Simulation summary

When Ga7Rh8RuF48 (R-3) is calculated with r2SCAN0, the formation energy is -2.47 eV per atom.
When alacranite (As8S9) is calculated with r2SCAN+rVV10, the formation energy is -0.16 eV per atom.
When C6O2F4 (fluoranil) (P2_1/c, monoclinic) is calculated with r2SCAN+rVV10, the formation energy is -0.79 eV per atom.
We ran r2SCAN meta-GGA on YK3Si2O7 (P6_3/mcm, hexagonal) and found that its formation energy is -2.94 eV per atom.
We ran r2SCAN meta-GGA on Cu2TmGe2 (I4/mmm, tetragonal) and found that its formation energy is -0.52 eV per atom.
When KLaSi(CN2)4 (P21212) is calculated with r2SCAN+rVV10, the formation energy is -0.63 eV per atom.
When Ag2GeO3 (silver metagermanate) (P2_12_12_1, orthorhombic) is calculated with DFT (PBEsol), the formation energy is -0.85 eV per atom.
When TiCeBa4O8 (Cmmm, orthorhombic) is calculated with r2SCAN meta-GGA, the formation energy is -3.25 eV per atom.
When Ti2MgCaO6 (Pmc2_1, orthorhombic) is calculated with r2SCAN meta-GGA, the formation energy is -3.28 eV per atom.
We ran DFT (PBEsol) on Ba2Ca3Mg2 (Cmmm) and found that its formation energy is -0.01 eV per atom.
We ran r2SCAN meta-GGA on SnHf3N (Cmcm, orthorhombic) and found that its formation energy is -1.01 eV per atom.
We ran r2SCAN+rVV10 on La3Ni6Zn5 (Immm) and found that its formation energy is -0.33 eV per atom.
When PbZn7Si8Sb4As12 (P1, triclinic) is calculated with r2SCANh, the formation energy is -0.15 eV per atom.
We ran HSE06 hybrid DFT on Mo2ScO6 (P2_1/c, monoclinic) and found that its formation energy is -2.39 eV per atom.
We ran r2SCAN meta-GGA on RhNiGd2 (Pmc2_1, orthorhombic) and found that its formation energy is -0.54 eV per atom.
When Sc4GeTe3 (P6_3/mmc, hexagonal) is calculated with r2SCAN meta-GGA, the formation energy is -1.28 eV per atom.
When TlPt3As (P4/nmm, tetragonal) is calculated with r2SCAN+rVV10, the formation energy is -0.12 eV per atom.
When Na2ReBr6 (sodium hexabromorhenate) (P-31m, trigonal) is calculated with r2SCAN+rVV10, the formation energy is -1.03 eV per atom.
When Ti2N (Cmcm) is calculated with DFT (PBEsol), the formation energy is -1.29 eV per atom. In the lab, Ti2N (P42/mnm) shows a formation enthalpy of -397.4 kJ/mol (handbook value quoted as experimental).
When Y4As3 (I-43d, cubic) is calculated with revTPSS, the formation energy is -1.41 eV per atom.
When AlSr3O4F (I4/mcm, tetragonal) is calculated with r2SCAN meta-GGA, the formation energy is -3.35 eV per atom.
When NaCrW2O8 (P2/c) is calculated with r2SCAN+U, the formation energy is -2.28 eV per atom.
We ran r2SCAN meta-GGA on Pd7Ag (Fm-3m) and found that its formation energy is -0.02 eV per atom.
When Pt8V (I4/mmm, tetragonal) is calculated with r2SCAN meta-GGA, the formation energy is -0.29 eV per atom.
When Mn2LiI6 (C2/m, monoclinic) is calculated with r2SCAN+rVV10, the formation energy is -0.80 eV per atom.
We ran r2SCAN meta-GGA on Sc3As2S (P-3m1, trigonal) and found that its formation energy is -1.78 eV per atom.
We ran r2SCANh on Nb12Bi3BO36 (Cm, monoclinic) and found that its formation energy is -2.60 eV per atom.
When V8GaC4 (C2/m) is calculated with DFT-LDA, the formation energy is -0.53 eV per atom.
We ran r2SCAN meta-GGA on Ni5La9O19 (Imma, orthorhombic) and found that its formation energy is -2.90 eV per atom.
When TlP5 (thallium pentaphosphide) (Pmc2_1, orthorhombic) is calculated with r2SCAN meta-GGA, the formation energy is -0.06 eV per atom.
When Cu4Pt5 (I4/mmm, tetragonal) is calculated with r2SCAN meta-GGA, the formation energy is -0.12 eV per atom.
We ran r2SCAN meta-GGA on IrZr48Si15 (P1, triclinic) and found that its formation energy is -0.59 eV per atom.